First-principles data

Cs3Bi7Se12 (space group Cm) by r2SCAN → theoretical bandgap 0.96 eV
HfTa5Mo6 (space group Immm) by PBEsol → theoretical bandgap 0.00 eV
spinel MgSc2Se4 (space group Fd-3m) by HSE06 → theoretical bandgap 2.03 eV [measured: band gap = 2.3 eV (powder, optical absorption)]
TaNb3 (space group Fm-3m) by r2SCAN → theoretical bandgap 0.00 eV
KLuZnSe3 (space group Cmcm) by HSE06 → theoretical bandgap 3.13 eV
olivine Cd2GeO4 by HSE06 → theoretical bandgap 2.82 eV [measured: band gap = 3.15 eV (indirect)]
Zn4Se3S (space group P-43m) by r²SCAN+rVV10 → theoretical bandgap 2.02 eV
X2-Sc2SiO5 (space group C2/c) by HSE06 → theoretical bandgap 6.43 eV
Mg3ZnS4 (space group Pmn21) by r²SCANh → theoretical bandgap 4.37 eV
Cu2Mg28GaAlO32 (space group Cmmm) by r²SCANh → theoretical bandgap 2.06 eV
Cu16MgCd7Si8S32 (space group Cm) by HSE06 → theoretical bandgap 2.41 eV
Na2Ga2GeS6 (space group Fdd2) by HSE06 → theoretical bandgap 3.85 eV [measured: band gap = 3.29 eV (orthorhombic)]
Sr3Al2O6 (space group I4/mmm) by HSE06 → theoretical bandgap 3.68 eV [measured: Sr3Al2O6 (Pa-3): band gap = 6.3 eV]
K2(NO2)(NO3) (space group P1) by r2SCAN → theoretical bandgap 2.90 eV
Bi3InSe6 (space group Pm) by HSE06 → theoretical bandgap 1.11 eV [measured: Bi1.5In0.5Se3 (alloy, R-3m): band gap = 0.6 eV (film, optical)]
Sr6HfO8 (space group Fm-3m) by r2SCAN → theoretical bandgap 4.14 eV